{"compound": "I4 Li2 Mg1", "space_group": "Cmmm, No. 65", "system": "neutral I-on-Mg antisite defect (IMg), 42-atom supercell", "method": "AM05", "calculated widest band gap in the vicinity of the Fermi level [eV]": 2.390, "calculated ε(lowest unoccupied) − ε(highest occupied) [eV]": 0.391}
{"compound": "Ti4Cu5Ag", "space_group": "Cmmm", "method": "DFT-r2SCAN", "net spin moment [μB/atom]": 0.3}
{"compound": "Sc2Co2Zn", "space_group": "Immm", "system": "(100) surface, 5.9 Å film", "method": "r²SCAN+rVV10", "density of electronic states g(E) within roughly 0.2 eV on either side of the Fermi level [states/eV per atom]": 0.838}
{"compound": "Ba1 O4 W1", "space_group": "C2/c, No. 15", "system": "substitutional Cd on the W site (CdW), 1 in every 4 substituted", "method": "DFT-PBEsol", "net spin magnetization integrated over the cell [μB]": 3.999, "largest local magnetic moment (spin contribution) [μB]": 0.701}
{"compound": "Al1 B1 N1 P1", "space_group": "Pmc2₁, No. 26", "system": "substitutional O on the N site (ON), 1 in every 8 substituted", "method": "DFT-HSE06", "calculated widest band gap in the vicinity of the Fermi level [eV]": 1.566, "calculated ε(lowest unoccupied) − ε(highest occupied) [eV]": 0.000}
{"compound": "Ge2 Se2 Sn1 Te1(110) slab", "space_group": "Cmc2₁, No. 36", "system": "11.4 Å thick film", "method": "DFT (LDA)", "EA [eV]": 3.9}
{"compound": "P4 Ru1 Si4", "space_group": "P1, No. 1", "method": "DSH+SOC", "calculated widest band gap in the vicinity of the Fermi level [eV]": 2.113, "calculated ε(lowest unoccupied) − ε(highest occupied) [eV]": 2.113, "experiment": "band gap 1.9 eV (powder, diffuse reflectance)"}
{"compound": "As3 Bi1 S7 Sn1", "space_group": "Cm, No. 8", "method": "DFT-PBEsol", "hole effective mass m_h* harmonically averaged over directions [mₑ]": 1.137}
{"compound": "As3 Ga4 In2 P3", "space_group": "P4̄m2, No. 115", "system": "neutral interstitial H atom (Hᵢ), 24-atom supercell", "method": "DFT-PBEsol", "remark": "doubtful: the moment doesn't fit the electron count, so bands are partly filled on this k-mesh", "net spin magnetization integrated over the cell [μB]": 0.842, "largest local magnetic moment (spin contribution) [μB]": 0.152}
{"compound": "Ca3 O8 V2", "space_group": "C2/m, No. 12", "system": "substitutional Ge on the vanadium site (Ge_V), 1 in every 8 substituted", "method": "DFT-r2SCAN", "net spin magnetization integrated over the cell [μB]": 1, "largest local magnetic moment (spin contribution) [μB]": 0.666}
{"compound": "Cu1 In1 Mg1 Ti1(110) slab", "space_group": "P4mm, No. 99", "system": "10.7 Å thick film", "method": "r²SCAN+rVV10", "density of electronic states g(E) within roughly 0.2 eV on either side of the Fermi level [states/eV per atom]": 0.909}
{"compound": "Fe5 Ir1(101) slab", "space_group": "P4/mmm, No. 123", "system": "8.0 Å thick film", "method": "DFT-HSE06", "calculated electronic band gap [eV]": 0.0}
{"compound": "Cl3 Re1", "space_group": "R3̄m, No. 166", "system": "substitutional S on the Cl site (SCl) (site 3 of 3), 1 in every 18 substituted", "method": "DFT (LDA)", "remark": "doubtful", "calculated widest band gap in the vicinity of the Fermi level [eV]": 0.462}
{"compound": "Ge2 Se8 Si1 Sn1", "space_group": "P2, No. 3", "system": "substitutional Cl on the Se site (ClSe) (next to 1 Si and 1 Sn), 1 in every 16 substituted", "method": "DFT-PBEsol", "net spin magnetization integrated over the cell [μB]": 0.981, "largest local magnetic moment (spin contribution) [μB]": 0.185}
{"compound": "wurtzite CdSe", "space_group": "P63mc", "system": "Sb substituting for Cd, 1 in 18", "method": "PBEsol+D3(BJ)", "remark": "doubtful: it includes the strain energy of another functional's geometry", "energy of substitution [eV]": 2.3}
{"compound": "Au4CuGa2", "space_group": "Pbam", "system": "(010) surface, 12.0 Å film", "method": "DFT-HSE06", "density of electronic states g(E) within roughly 0.2 eV on either side of the Fermi level [states/eV per atom]": 0.314}
{"compound": "MoRh4Pt4", "space_group": "I4/mmm", "method": "SevenNet-0 (machine-learned potential)", "K_0 [GPa]": 240}
{"compound": "Al1 Ru2 Ta3(110) slab", "space_group": "P4/mmm, No. 123", "system": "4.2 Å thick film", "method": "DFT-PBEsol", "work function [eV]": 4.4}
{"compound": "Pd5Zn6", "space_group": "C2/m", "method": "DFT-PBEsol", "density of electronic states g(E) within roughly 0.4 eV on either side of the Fermi level [states/eV per atom]": 0.312}
{"compound": "S3 Zr1", "space_group": "P2₁/m, No. 11", "system": "substitutional Lu on the Zr site (LuZr), 1 in every 8 substituted", "method": "HSEsol", "calculated widest band gap in the vicinity of the Fermi level [eV]": 1.476, "calculated ε(lowest unoccupied) − ε(highest occupied) [eV]": 0.158, "net spin magnetization integrated over the cell [μB]": 1, "largest local magnetic moment (spin contribution) [μB]": 0.114, "experiment": "undoped S3 Zr1 (monoclinic, P21/m): optical gap 2.17 eV (single crystal, optical transmission)"}
{"compound": "C2 Tc1 U1", "space_group": "Pnma, No. 62", "method": "optPBE-vdW", "remark": "doubtful: it includes the strain energy of another functional's geometry", "E_form [eV atom⁻¹]": -0.3}
{"compound": "B6 Ta1 Ti2", "space_group": "P3̄1m, No. 162", "system": "neutral interstitial H atom (Hᵢ), 27-atom supercell", "method": "r²SCAN+SOC", "density of electronic states g(E) within roughly 0.4 eV on either side of the Fermi level [states/eV per atom]": 0.221}
{"compound": "Br4 Cr1 Li1", "space_group": "P2/m, No. 10", "system": "2D slab, 3-layer stack", "method": "PBEsol+DMFT", "largest lasting magnetic moment of any d shell in the paramagnetic regime [μB]": 3.164, "max. instantaneous d moment [μB]": 3.336}
{"compound": "O3 W1", "space_group": "P4̄2₁m, No. 113", "system": "substitutional Li on the W site (LiW), 1 in every 8 substituted", "method": "optB88-vdW", "remark": "doubtful: it includes the strain energy of another functional's geometry", "energy of substitution [eV]": 8.1}
{"compound": "Ge5 Se2 Sn3 Te6", "space_group": "Cm, No. 8", "method": "DFT-PBEsol", "calculated ε(lowest unoccupied) − ε(highest occupied) [eV]": 0.016}
{"compound": "TiVCrMn", "space_group": "F-43m", "system": "(110) surface, 8.2 Å film", "method": "r²SCAN-L", "remark": "doubtful: it includes the strain energy of another functional's geometry", "E_surf [J/m²]": 2.7}
{"compound": "Mo1 W2(001) slab", "space_group": "Cmcm, No. 63", "system": "8.9 Å thick film", "method": "DFT-PBEsol", "E_surf [J/m²]": 3.4}
{"compound": "Pt1 Zn8", "space_group": "I4/mmm, No. 139", "method": "DFT (LDA)", "remark": "doubtful: it includes the strain energy of another functional's geometry", "E_form [eV atom⁻¹]": -0.1}
{"compound": "Al6 Pd5", "space_group": "C2/m, No. 12", "method": "DFT-r2SCAN", "density of electronic states g(E) within roughly 0.4 eV on either side of the Fermi level [states/eV per atom]": 0.303}
{"compound": "Ag1 Au4 Cu2", "space_group": "Pbam, No. 55", "system": "neutral Cu-on-Au antisite defect (CuAu) (11-fold site), pure-element reservoirs, 28-atom supercell", "method": "DFT (LDA)", "remark": "doubtful: it includes the strain energy of another functional's geometry", "E_form [eV]": 0.6}
{"compound": "Cr1 P1", "space_group": "I4₁md, No. 109", "method": "DFT-r2SCAN", "density of electronic states g(E) within roughly 0.2 eV on either side of the Fermi level [states/eV per atom]": 0.873, "Fermi velocity averaged over the Fermi surface [10⁵ m/s]": 2.507}
{"compound": "Mo2 Si6 W1(010) slab", "space_group": "Fmmm, No. 69", "system": "7.8 Å thick film", "method": "DFT-HSE06", "density of electronic states g(E) within roughly 0.2 eV on either side of the Fermi level [states/eV per atom]": 0.255}